| Compound | Symmetry | System | measured | Theory | Remark | Result |
|---|---|---|---|---|---|---|
| hexagonal YTaFe₄ | P-6m2 | magnetic ordering: ferromagnetic | - | revPBE | - | density of states within about 0.4 eV of the Fermi energy 0.953 states/eV per atom; spin polarisation near the Fermi level -9.89 %; maximum atom-resolved spin moment 1.971 Bohr magnetons |
| cubic CrGa₄ | Im-3m | - | - | PBE+rVV10L | - | density of states within about 0.4 eV of the Fermi energy 0.143 states/eV per atom |
| trigonal HfTa₅C₆ | P-3m1 | [0001] axis strained uniaxially by -2.4% | - | GGA-PBEsol | - | density of states within about 0.4 eV of the Fermi energy 0.292 states/eV per atom; energy difference ΔE with respect to the unstrained lattice 10.20 meV atom⁻¹; longitudinal stress in uniaxial tension (+) or compression (−) -11.91 GPa |
| trigonal ordered Na₀.₅Li₀.₅Ti₂O₃ | P-3m1 | - | - | GGA-PBE | - | density of states within about 0.4 eV of the Fermi energy 0.345 states/eV per atom |
| tetragonal VO | I-4m2 | - | - | GGA-PBE | - | density of states within about 0.4 eV of the Fermi energy 0.837 states/eV per atom |
| orthorhombic TaHfW₂N₄ | Pmm2 | Pmm2 site ordering, fraction of unlike pairs = 44% | - | rSCAN | - | density of states within about 0.4 eV of the Fermi energy 0.270 states/eV per atom |
| orthorhombic ordered W₀.₅Mo₀.₅Si₂ | Cmme | - | - | GGA-PBE | - | density of states within about 0.4 eV of the Fermi energy 0.128 states/eV per atom |
| trigonal Ti₈Mo₄CN₃ | P-3m1 | at 12 GPa | - | r2SCAN+SOC | - | density of states within about 0.4 eV of the Fermi energy 0.781 states/eV per atom |
| rhombohedral PdCo | R-3m | - | Co0.5Pd0.5 (alloy, Fm-3m): ordered moment = 1.97 μB (for Co, magnetic diffuse neutron scattering) | optB86b-vdW | not the ground state | density of states within about 0.4 eV of the Fermi energy 1.642 states/eV per atom; maximum atom-resolved spin moment 1.869 Bohr magnetons |
| GeBiSbTe4 | C2/m | -0.8% biaxial strain in the (001) plane | - | RPBE | doubtful: the average over energy may be far from the value at the Fermi level itself, and can even change the other way | density of states within about 0.4 eV of the Fermi energy 0.430 states/eV per atom |
| tetragonal MnFeAs | P4/nmm | - | ordered moment = 3.6 μB (for Mn, neutron diffraction) | GGA-PBEsol | - | density of states within about 0.4 eV of the Fermi energy 0.780 states/eV per atom; maximum atom-resolved spin moment 3.132 Bohr magnetons |
| orthorhombic SrInPb | Pnma | - | - | WC | - | density of states within about 0.4 eV of the Fermi energy 0.401 states/eV per atom |